Simulation summary

We ran r2SCAN+U shifted to the HSE06 gap on Co1 Ge1 La2 O6 in #14 and found that its refractive index at 589 nm (perpendicular to the ab plane) is 2.10, its refractive index at 589 nm (at 3° from b) is 2.11 and its refractive index at 589 nm (at 4° from a) is 2.13.

We ran r2SCAN+rVV10 shifted to the HSE06 gap on H1 K2 Sb1 Sn1 in #11 and found that its refractive index at 589 nm (at 47° from a) is 2.56, its refractive index at 589 nm (at 35° from c) is 2.99 and its refractive index at 589 nm (along b) is 4.06.

We ran r2SCAN+U+rVV10 shifted to the HSE06 gap on Cd1 Cl8 Fe2 Tl1 in #1 and found that its refractive index at 589 nm (at 42° from a) is 1.92, its refractive index at 589 nm (at 50° from b) is 1.92 and its refractive index at 589 nm (at 20° from c) is 1.99.

We ran r2SCAN+U shifted to the HSE06 gap on Fe2 Nb2 O7 in #12 and found that its refractive index at 589 nm (at 9° from a) is 2.08, its refractive index at 589 nm (nearly perpendicular to the ab plane) is 2.16 and its refractive index at 589 nm (along b) is 2.18.

We ran r2SCAN shifted to the HSE06 gap on ZnSc2GeO6 in R3 and found that its refractive index at 589 nm (across c) is 2.03 and its refractive index at 589 nm (along c) is 1.99.

We ran r2SCAN+U shifted to the HSE06 gap on Co1 Cu2 Ho1 O7 Ra2 in #47 and found that its refractive index at 589 nm (along a) is 3.07, its refractive index at 589 nm (along b) is 3.41 and its refractive index at 589 nm (along c) is 2.48.

When In1 Sb9 Sr11 in #45 is calculated with r2SCAN+rVV10 shifted to the HSE06 gap, the refractive index at 589 nm (along a) is 4.06, the refractive index at 589 nm (along b) is 4.69 and the refractive index at 589 nm (along c) is 4.03.

When Au1 Cs1 Te3 Th1 in #63 is calculated with r2SCAN+rVV10 shifted to the HSE06 gap, the refractive index at 589 nm (along a) is 3.42, the refractive index at 589 nm (along b) is 3.07 and the refractive index at 589 nm (along c) is 3.41.

We ran r2SCAN+rVV10 shifted to the HSE06 gap on I7 Ta3 in #64 and found that its refractive index at 589 nm (along a) is 1.11, its refractive index at 589 nm (along b) is 3.08 and its refractive index at 589 nm (along c) is 1.99.

We ran r2SCAN+U+rVV10 shifted to the HSE06 gap on Cl8 Co1 Mg3 in #166 and found that its refractive index at 589 nm (across c) is 1.77 and its refractive index at 589 nm (along c) is 1.73.

When Rb3KMg2Cl8 in P-3m1 is calculated with r2SCAN+rVV10 shifted to the HSE06 gap, the refractive index at 589 nm (across c) is 1.56 and the refractive index at 589 nm (along c) is 1.58.

When Ca1 Ho2 S4 in #62 is calculated with r2SCAN shifted to the HSE06 gap, the refractive index at 589 nm (along a) is 2.50, the refractive index at 589 nm (along b) is 2.53 and the refractive index at 589 nm (along c) is 2.43.

We ran r2SCAN shifted to the HSE06 gap on AcH(CN2) in P21/m and found that its refractive index at 589 nm (at 45° from c) is 1.89, its refractive index at 589 nm (along b) is 1.97 and its refractive index at 589 nm (at 31° from a) is 2.48.

When Au2 S3 Si1 in #58 is calculated with r2SCAN+rVV10 shifted to the HSE06 gap, the refractive index at 589 nm (along a) is 2.79, the refractive index at 589 nm (along b) is 2.73 and the refractive index at 589 nm (along c) is 2.64.

When F1 Fe1 Na1 O4 P1 in #60 is calculated with r2SCAN+U shifted to the HSE06 gap, the refractive index at 589 nm (along a) is 1.70, the refractive index at 589 nm (along b) is 1.71 and the refractive index at 589 nm (along c) is 1.70.

We ran r2SCAN shifted to the HSE06 gap on Li2PmYS4 in P2/m and found that its refractive index at 589 nm (perpendicular to the bc plane) is 2.38, its refractive index at 589 nm (along b) is 2.50 and its refractive index at 589 nm (along c) is 2.50.

We ran r2SCAN shifted to the HSE06 gap + SOC on As1 Bi1 N1 in #8 and found that its refractive index at 589 nm (perpendicular to the ab plane) is 3.04, its refractive index at 589 nm (along b) is 4.25 and its refractive index at 589 nm (along a) is 4.28.

We ran r2SCAN shifted to the HSE06 gap on perovskite NdScO3 and found that its refractive index at 589 nm (along a) is 2.08, its refractive index at 589 nm (along b) is 2.04 and its refractive index at 589 nm (along c) is 2.09. In the lab, NdScO3 (Pnma) shows a refractive index of 2.15 (film, ellipsometry at 400 nm).

We ran r2SCAN+rVV10 shifted to the HSE06 gap on Cl3 Rb1 Yb1 in #194 and found that its refractive index at 589 nm (across c) is 1.69 and its refractive index at 589 nm (along c) is 1.96.

When Ca1 Cl1 I1 in #12 is calculated with r2SCAN+rVV10 shifted to the HSE06 gap, the refractive index at 589 nm (nearly perpendicular to the bc plane) is 1.84, the refractive index at 589 nm (at 9° from c) is 1.85 and the refractive index at 589 nm (along b) is 1.86.

When Ca1 Cs4 F12 Ni3 in #166 is calculated with r2SCAN+U shifted to the HSE06 gap, the refractive index at 589 nm (across c) is 1.55 and the refractive index at 589 nm (along c) is 1.56.

When Ga1 K5 Sn2 in #11 is calculated with r2SCAN shifted to the HSE06 gap, the refractive index at 589 nm (at 32° from c) is 1.64, the refractive index at 589 nm (along b) is 2.58 and the refractive index at 589 nm (at 21° from a) is 2.69.

When K3 La3 Se8 Zr1 in #166 is calculated with r2SCAN+rVV10 shifted to the HSE06 gap, the refractive index at 589 nm (across c) is 2.64 and the refractive index at 589 nm (along c) is 2.34.

We ran r2SCAN+U+rVV10 shifted to the HSE06 gap on Cl2 H6 Mn1 N2 in #12 and found that its refractive index at 589 nm (at 11° from a) is 1.66, its refractive index at 589 nm (along b) is 1.72 and its refractive index at 589 nm (at 11° from c) is 1.74.

We ran r2SCAN+U+rVV10 shifted to the HSE06 gap on Br6 Fe1 Rb2 Sn1 in #71 and found that its refractive index at 589 nm (along a) is 2.22, its refractive index at 589 nm (along b) is 2.21 and its refractive index at 589 nm (along c) is 2.19.

We ran r2SCAN+rVV10 shifted to the HSE06 gap on C8H10O4 in P21/c and found that its refractive index at 589 nm (at 40° from a) is 1.61, its refractive index at 589 nm (at 31° from c) is 2.20 and its refractive index at 589 nm (along b) is 2.21.

We ran r2SCAN shifted to the HSE06 gap on Be1 Ca1 O6 Si2 in #15 and found that its refractive index at 589 nm (at 9° from a) is 1.60, its refractive index at 589 nm (along b) is 1.61 and its refractive index at 589 nm (nearly perpendicular to the ab plane) is 1.63.

We ran r2SCAN shifted to the HSE06 gap on Bi1 Cu1 Ni1 Se3 in #19 and found that its refractive index at 589 nm (along a) is 4.22, its refractive index at 589 nm (along b) is 4.63 and its refractive index at 589 nm (along c) is 4.71.

We ran r2SCAN shifted to the HSE06 gap on Rb2B4O5(OH)4·H2O in P-1 and found that its refractive index at 589 nm (at 51° from a) is 1.50, its refractive index at 589 nm (at 30° from c) is 1.51 and its refractive index at 589 nm (at 45° from a) is 1.54.

We ran r2SCAN+rVV10 shifted to the HSE06 gap on Cs3Sb2I9 in P-3m1 and found that its refractive index at 589 nm (across c) is 3.27 and its refractive index at 589 nm (along c) is 3.19.

When Cs2 Pb1 Zn1 in #63 is calculated with r2SCAN shifted to the HSE06 gap, the refractive index at 589 nm (along a) is 2.69, the refractive index at 589 nm (along b) is 4.44 and the refractive index at 589 nm (along c) is 3.77.

We ran r2SCAN+rVV10 shifted to the HSE06 gap on KAuPSe2S in C2/m and found that its refractive index at 589 nm (at 10° from a) is 2.51, its refractive index at 589 nm (nearly perpendicular to the ab plane) is 2.66 and its refractive index at 589 nm (along b) is 2.98.